Computed values

At the HSE06 hybrid DFT level, TiAgZnAl (F-43m) (remark: without LO-TO splitting) shows a highest-frequency Γ mode without LO–TO splitting of 234 cm⁻¹. According to r2SCAN meta-GGA, Hf3TiCN3 (Pmmm) has an incompressibility of 276 GPa. According to r2SCANh+SOC, GaSbO4 (F-43m) has a calculated bandgap of 3.7 eV. According to PET-OMat-S (machine-learned potential), HgZn3Se4 (R3m) has a heat of formation of -0.6 eV per atom. According to DFT (PBEsol), Ga2SbP (I-42d) (remark: without LO-TO splitting) has a highest-frequency Γ mode without LO–TO splitting of 353 cm⁻¹. At the HSE06 hybrid DFT level, bcc lithium metal (ε_[001] = -2.4%, uniaxial) shows a cell volume per atom of 21 Å^3/atom. Experimentally, unstrained Li (Im-3m) has a volume of 21.05 Å³/atom (20 K, diffraction). According to HSE06 hybrid DFT, WCo4Al3 (I4/mmm) (remark: without LO-TO splitting) has a highest-frequency Γ mode without LO–TO splitting of 373 cm⁻¹. According to HSE06 hybrid DFT, ReNb2S2Se4 (P3m1) has an average DOS within approximately ±0.2 eV of the Fermi level of 0.360 states/eV per atom, a DOS spin polarization near E_F of 9.03 % and a highest spin moment of any atom of 0.609 μB. At the HSE06 hybrid DFT level, Cr2Mn3Al (P4/mmm) ((001) plane strained biaxially by -1.5%) shows an average DOS within approximately ±0.2 eV of the Fermi level of 0.250 states/eV per atom, an energy difference ΔE with respect to the unstrained lattice of 9.738 meV/atom and an average in-plane stress (tensile positive) of -9.398 GPa. At the WC level, Li2PtIn (F-43m) shows an average DOS within approximately ±0.2 eV of the Fermi level of 0.357 states/eV per atom and a ⟨v_F⟩ of 8.702 10⁵ m/s. At the PET-OMat-S (machine-learned potential) level, Pt4I3Br5 (P1) shows a cell volume per atom of 36 Å^3/atom. According to DFT (PBEsol), VPd2Zn (P4/mmm) has a calculated bandgap of 0.0 eV. At the DFT (PBEsol) level, Ga3AlBAs5 (Imm2) shows a lowest zone-centre optic mode frequency (negative when imaginary) of 59.59 cm⁻¹, a direction-averaged lattice contribution to the thermal conductivity at room temperature of 20.54 W/(m·K) and a mean phonon thermal conductivity κ_ph at room temperature, excluding phonon-isotope scattering of 20.84 W/(m·K). At the PBEsol+DMFT level, TiMo2SiC2 (P63/mmc) shows a calculated bandgap of 0.0 eV. At the PET-MAD-S 1.6 (machine-learned potential) level, ScRh3B2 (P6/mmm) shows a heat of formation of -0.7 eV per atom. According to r2SCAN+rVV10, LiPdAl2 (Fm-3m) has an average DOS within approximately ±0.2 eV of the Fermi level of 0.216 states/eV per atom and a ⟨v_F⟩ of 11.07 10⁵ m/s. According to DFT (PBEsol), SmNi2P2 (Fmmm) has a length of lattice vector a of 5.469 Å, a unit-cell edge length b of 5.475 Å, a c-axis lattice parameter of 9.395 Å, a ρ of 7.785 g/cc, an average distance from each atom to its closest neighbor of 2.404 Å and a shortest bond length from Ni to its first coordination sphere of 2.260 Å. According to HSE06 hybrid DFT, InGa5Bi6 (P3m1) has a heat of formation of 0.0 eV per atom. According to DFT (PBEsol), CsNdS2 (P6_3/mmc) ((0001) plane strained biaxially by +3%) has a magnetization M of 0.8 μ_B/atom. At the MS-PBEl level, VFeSb (F-43m) (at 2.5 GPa) shows a cell volume per atom of 16 Å^3/atom. At the DFT (PBEsol) level, KRb3Ag2Sb2 (Pm) shows an incompressibility of 18 GPa. According to SOGGA, Rb2PtSe2 (Immm) (+3.6% biaxial strain in (100), no Poisson relaxation) has an energy difference ΔE with respect to the unstrained lattice of 12.47 meV/atom and an average in-plane stress (tensile positive) of 1.836 GPa. According to HSE06 hybrid DFT, WPt5 (P-62m) (at 3 GPa) has an average DOS within approximately ±0.2 eV of the Fermi level of 0.791 states/eV per atom. According to PET-MAD-S 1.6+D3(BJ) (machine-learned potential), Ga4TeSeS2 (R3m) has a heat of formation of -0.7 eV per atom.